First-principles data

rock-salt MgS (001) surface in Fm3̄m, film thickness 10.4 Å by r2SCAN -> electron affinity 2.24 eV
MoS₂, 2D slab by LDA -> electron affinity 4.31 eV
AgNO₂ in Imm2, 2D slab, number of layers: 1 by r2SCAN+D4 -> electron affinity 5.11 eV
zinc-blende SiGe in F-43m, (110) surface, 7.8 Å film, hydrogen-capped by optB88-vdW -> electron affinity 3.38 eV
A-type Y₂O₃ (112̄0) surface, film thickness 5.5 Å by HSE06@PBE -> electron affinity 1.41 eV [observed: Y2O3 (Ia-3): electron affinity 1.84 eV]
InGa₂Al₂As₅ (112̄0) surface in R3m, film thickness 8.2 Å by PBEsol -> electron affinity 4.05 eV
stishovite (SiO₂), (110) surface, film thickness 6.0 Å by PBE -> electron affinity 4.00 eV [observed: SiO2 (amorphous): electron affinity 0.9 eV (298 K)]
Rb₂PdC₂ (112̄0) surface in P3̄m1, film thickness 10.7 Å by r2SCAN -> electron affinity 0.95 eV
O3-NaCoO₂ (112̄0) surface, film thickness 8.7 Å by r2SCAN -> electron affinity 3.13 eV
Al₄PAs₂Sb (112̄0) surface in R3m, film thickness 10.2 Å by revTPSS -> electron affinity 4.56 eV
ZrTiS6 in Pm, sheet, 2 layers by LDA (remark: doubtful) -> electron affinity 5.66 eV
ε-InSe, 2D slab, number of layers: 1 by vdW-DF2 -> electron affinity 4.51 eV [observed: InSe (layered, R3m): electron affinity 4.45 eV (few layers)]